Within PBEsol, Cs2PbF6 (cesium lead fluoride) [P-3m1] is found to have a cell volume per atom of 19.8 Å³/atom.
Within r²SCAN+D3(BJ), LuAt3 [Cmcm] is found to have a mass per unit volume of 7.923 g/cm3, an average nearest-neighbour interatomic distance of 3.098 Å, a lattice parameter a of 4.023 Å, a unit-cell edge length b of 14.25 Å, a unit cell dimension c of 11.78 Å and a mean Lu-site bond distance (CN = 8) of 3.330 Å.
Si3GeSn2 [I-4m2] (under biaxial strain of +2% in the (001) plane) was studied in GFN1-xTB (tight binding), where its cell volume per atom equals 26.1 Å³/atom.
Within LDA, Cd4LaY intermetallic [F-43m] is found to have a cell volume per atom of 23.2 Å³/atom.
RuTiCN [I-4m2] was studied in BLYP, where its calculated electronic band gap equals 0.00 eV.
Au4Ca4AsP3 [Imm2] was studied in r2SCAN, where its ΔH_f equals -1.01 eV/atom.
Within PET-OMat-S (machine-learned potential), BaHfAs2 [P63/mmc] is found to have a cell volume per atom of 26.8 Å³/atom.
HfPt2Zn intermetallic [P4/mmm] was studied in r2SCAN, where its mass per unit volume equals 16.35 g/cm3, its average nearest-neighbour interatomic distance equals 2.812 Å, its lattice parameter a equals 4.077 Å, its unit cell dimension c equals 3.875 Å and its mean Pt-site bond distance (CN = 12) equals 2.836 Å.
Within DD-r²SCANH, TlAgGeF6 [P312] (under biaxial strain of -3% in the (0001) plane) is found to have a calculated minimum direct band gap of 7.867 eV.
NbRh intermetallic [P4/mmm] (under biaxial strain of +1.6% in the (100) plane) was studied in BEEF-vdW, where its DOS near E_F (about ±0.2 eV) equals 0.900 states/eV per atom, its mean magnitude of the group velocity on the Fermi surface equals 5.724 10⁵ m/s, its ΔE vs. the undeformed cell equals 9.230 meV/atom and its mean in-plane stress (negative in compression) equals 6.139 GPa.
WZnAl2 intermetallic [I-4m2] was studied in rMS-RPBEl, where its DOS near E_F (about ±0.2 eV) equals 0.137 states/eV per atom.
BiInO2S [P4mm] was studied in r2SCAN, where its lowest zone-center optical phonon frequency (negative if imaginary) equals 67.55 cm-1, its orientationally averaged electronic relative permittivity ε_r,∞ equals 6.304, its static refractive index n(0) averaged over directions equals 2.511 and its optical birefringence (extraordinary minus ordinary) equals -0.209.
CaZn2Sn [Fm-3m] was studied in PBEsol, where its lowest zone-center optical phonon frequency (negative if imaginary) equals 109.8 cm-1, its electron-phonon interaction constant lambda equals 0.544 and its electronic MFP λ_e (T = 300 K) equals 8.681 nm.
Ag2HgSnS2Se2 [Fmm2] (+1.2% biaxial strain in the (001) plane) was studied in r2SCAN (remark: without LO-TO splitting), where its highest Γ-point phonon frequency equals 311 cm-1.
WMnRuAl intermetallic [F-43m] was studied in PBEsol, where its DOS near E_F (about ±0.2 eV) equals 0.292 states/eV per atom, its mean magnitude of the group velocity on the Fermi surface equals 2.851 10⁵ m/s, its G_H equals 133.9 GPa, its Young's modulus (Voigt–Reuss–Hill average) equals 345.2 GPa, its elastic stiffness c11 equals 452.3 GPa and its elastic stiffness c12 equals 182.5 GPa.
ZrTa2Si2C5 [P3m1] (with the lattice vectors of Ta2TiSi2C5) was studied in r²SCAN+SOC, where its DOS near E_F (about ±0.2 eV) equals 0.312 states/eV per atom.
Sb4AlNAs4 [I-4] was studied in rev-vdW-DF2, where its ΔH_f equals 0.21 eV/atom.
In3AlAg4Mg2Sr2 [Cm] was studied in PBEsol, where its ΔH_f equals -0.28 eV/atom.
Within PBEsol+SOC, rhombohedral BiFeO3 [R3c] (-1.5% uniaxial strain along [0001], other dimensions held) is found to have a largest atomic spin magnetic moment of 3.628 μ_B and a maximum magnitude of the site-projected orbital moment of 0.025 μ_B. In the lab, unstrained BiFeO3 (perovskite, R3c) shows an ordered moment of 3.7 μB (for Fe, neutron diffraction).
monoclinic Ag2CO3 was studied in CAM-B3LYP (remark: doubtful: it relaxed to a cell whose proportions differ from the given one's by over 8%), where its calculated minimum direct band gap equals 6.154 eV.
Within PBEsol, BC8 Si is found to have a H_V (empirical estimate) of 9.297 GPa, a longitudinal wave speed c_L in a polycrystal of 8.140 km s⁻¹, an aggregate shear-wave velocity V_S of 4.872 km s⁻¹ and a Debye temperature from elastic constants of 612.6 K. When it is measured, the Debye temperature is 517 K (polycrystal, calorimetric, low-temperature heat capacity). When Si (Fd-3m) is measured, the microindentation hardness is 1150 kgf/mm², or 11.28 GPa, the longitudinal speed of sound is 8490 m/s (typical value) and the transverse speed of sound is 5.41 km/s.
MgTiF6 [Fm-3m] was studied in GLLB-SC, where its calculated electronic band gap equals 7.87 eV.
AlGa2AsSb2 [I-4m2] (uniaxial strain ∥ [110]: -1%) was studied in LDA, where its DOS near E_F (about ±0.2 eV) equals 0.357 states/eV per atom, its ΔE vs. the undeformed cell equals 0.818 meV/atom and its applied uniaxial stress (σ > 0 for tension) equals -1.089 GPa.
Within WC, Ag2Ni3In intermetallic [R-3m] (with the lattice vectors of Mg2Ni3In) is found to have a DOS near E_F (about ±0.2 eV) of 0.795 states/eV per atom.